Calculated properties

We ran B3LYP on CsS$_{2}$Sc (#166) and found that its theoretical E$_{g}$^dir is 3.849 eV.

We ran HSE06 hybrid DFT on CuScO2 (Pna21) and found that its theoretical E$_{g}$ is 2.69 eV. In experiments on CuScO2 (phase not stated), the band gap is 3.5 eV.

When AgAsMgS$_{4}$ (#82) is calculated with BEEF-vdW (remark: without LO-TO splitting), the top zone-centre optical mode is 374 cm-1.

When AsB$_{5}$N$_{3}$P (#44) is calculated with revTPSS (remark: doubtful: it includes the strain energy of another functional's geometry), the formation enthalpy is -0.26 eV/atom.

When Ba$_{2}$O$_{6}$PdZr (#225) is calculated with DFT (PBEsol), the volume is 13.4 Å³/atom.

When PtTa$_{2}$W (#123) is calculated with PET-OMAD-S (machine-learned potential) (remark: without LO-TO splitting), the top zone-centre optical mode is 184 cm-1.

When silver aluminum diselenide (AgAlSe$_{2}$) (#115) is calculated with r2SCAN meta-GGA, the volume is 24.6 Å³/atom. Experiment gives AgAlSe2 (I-42d) a volume of 23.83 Å³/atom (diffraction).

We ran PET-OMat-S (machine-learned potential) on F$_{6}$HfLiTl (#149) (remark: without LO-TO splitting) and found that its top zone-centre optical mode is 569 cm-1.

When N$_{5}$Ta$_{2}$V$_{2}$Zr (#156) is calculated with PET-OMAD-S (machine-learned potential), the B$_{0}$ is 293 GPa.

When Ge$_{2}$Pd$_{2}$Si (#8) is calculated with DFT (PBEsol), the B$_{0}$ is 112 GPa.

We ran DFT (PBEsol) on half-Heusler GePdZr (remark: without LO-TO splitting) and found that its top zone-centre optical mode is 219 cm-1.

When Co$_{2}$NiSi$_{3}$ (#12) is calculated with RPA@r2SCAN (remark: doubtful: it includes the strain energy of another functional's geometry), the formation enthalpy is -0.22 eV/atom.

When As$_{2}$Ca$_{2}$Sr (#164) (biaxially strained by -2.4% in the (0001) plane) is calculated with r2SCAN meta-GGA, the E$_{strained}$ − E$_{unstrained}$ is 9.034 meV/atom and the half-trace of the in-plane stress tensor (compression negative) is -2.026 GPa.

We ran rVV10+SOC on fluorite-type platinum dialuminide (#225) and found that its softest optical mode frequency at q = 0 (negative if unstable) is 225.8 cm-1.

When bismuth disulfide (BiS$_{2}$) (#4) is calculated with DD-RSH-CAM+SOC, the theoretical E$_{g}$ is 0.99 eV. Experiment gives BiS2 (C2/m) an optical gap of 1.1 eV (at an unstated temperature, by UV-Vis-NIR spectroscopy).

We ran PET-MAD-S 1.6 (machine-learned potential) on Au$_{2}$CdPd (#22) and found that its Γ-point frequency of the computational cell's topmost phonon branch is 160.3 cm-1 and its ΔE$_{mix}$ vs. I4/mmm PdAu$_{3}$ and I4/mmm PdCd$_{3}$ is -125.5 meV/atom.

We ran OFR2 on CHf$_{2}$N$_{3}$Nb$_{2}$ (#25) and found that its density of states within about 0.2 eV of the Fermi energy is 0.330 states/eV per atom.

When Ce$_{2}$H$_{4}$Te (#166) is calculated with DFT-LDA, the density of states within about 0.2 eV of the Fermi energy is 2.269 states/eV per atom, the degree of spin polarisation around E$_{F}$ is 88.91 % and the maximum site-projected spin moment is 0.880 μ_B.

We ran r2SCAN+D3(BJ) on N$_{6}$Zn (#14) (biaxially strained by +1.5% in the (100) plane) and found that its cell parameter a is 3.429 Å, its lattice parameter b is 16.35 Å, its lattice constant c is 7.420 Å, its density ρ is 2.579 g cm⁻³, its mean distance to the closest neighbouring atom is 1.278 Å and its shortest Zn nearest-neighbour distance is 1.976 Å. In experiments on N6Zn (P21/c), a = 3.459, b = 16.261 Å (experimental cell quoted from ICSD 430428, on the paper's own axes).

We ran r2SCAN0 on Cl$_{4}$Cs$_{2}$RbTl (#139) (uniaxial strain ∥ [001]: +2%) and found that its volume is 39.4 Å³/atom.

We ran HSE06 hybrid DFT on AcF$_{6}$Ga (#166) (at p = 8 GPa) and found that its softest optical mode frequency at q = 0 (negative if unstable) is -87.93 cm-1.

When Ga4Te3Se3 (P1) (at 8 GPa) is calculated with HISS, the theoretical E$_{g}$ is 1.90 eV.

When Fe$_{6}$GeZn (#123) (biaxially strained by +0.8% in the (001) plane) is calculated with DFT (PBEsol) (remark: without LO-TO splitting), the top zone-centre optical mode is 305 cm-1.

When C$_{3}$Si$_{5}$ (#121) is calculated with r2SCAN meta-GGA, the formation enthalpy is 0.04 eV/atom.